* trigonal ordered InP0.5Sb0.5 in #156, neutral missing phosphorus atom, 36-atom supercell, referenced to the pure elements: DFT-PBE defect formation energy 1.70 eV
* trigonal AlTlPAs in #156: HSE06+D3(BJ) calculated band-gap energy 0.49 eV
* Ni2GeSi in Pmm2: PET-OMat-S (machine-learned potential) average volume per atom 12.4 Å^3/atom
* TiSiO4 in Cmmm, (010) surface, 12.6 Å film: HSE03 E_vac − E_CBM 6.22 eV
* NiPS3 in C2/m, sheet, 1 layer: r²SCAN+rVV10 (remark: not the ground state) calculated band-gap energy 0.81 eV [lab value: NiPS3 (C2/m): optical gap 1.42 eV (nanostructure, 17 layers, absorbance onset)]
* Sn2PtS3Se3 in Cm: r²SCAN+rVV10 reciprocal of the direction-averaged inverse hole effective mass 0.655 m_0
* alpha-SnSe in #62, 2D form, 1-layer slab: rev-vdW-DF2 average nearest-neighbor distance 2.722 Å, thickness t measured between outermost atomic centres 2.805 Å, a 4.268 Å, cell length b 4.346 Å
* PtNiSi2 in Pmn21, (100) surface, 7.0 Å film: DFT-PBEsol γ_surf 1.87 J m⁻²
* 4H-Ag(0001) slab in #194, film thickness 16.5 Å: DFT-PBEsol density of states N(E) averaged over approximately EF ± 0.2 eV 0.294 states/eV per atom
* tetragonal ordered Hf0.5Ti0.5C(110) slab in #123, film thickness 8.9 Å: DFT-PBE (remark: doubtful: it includes the strain energy of another functional's geometry) γ_surf 1.57 J m⁻²
* cubic Fe(001) slab in #225, film thickness 5.1 Å: MACE-MPA-0 (machine-learned potential) γ_surf 2.26 J m⁻² [lab value: Fe (phase not stated): mean surface energy 1.915 J/m² (at high temperature, in vacuum or inert gas, zero creep)]
* orthorhombic NbTiGe4(110) slab in #22, film thickness 6.6 Å: DFT-PBEsol density of states N(E) averaged over approximately EF ± 0.2 eV 0.530 states/eV per atom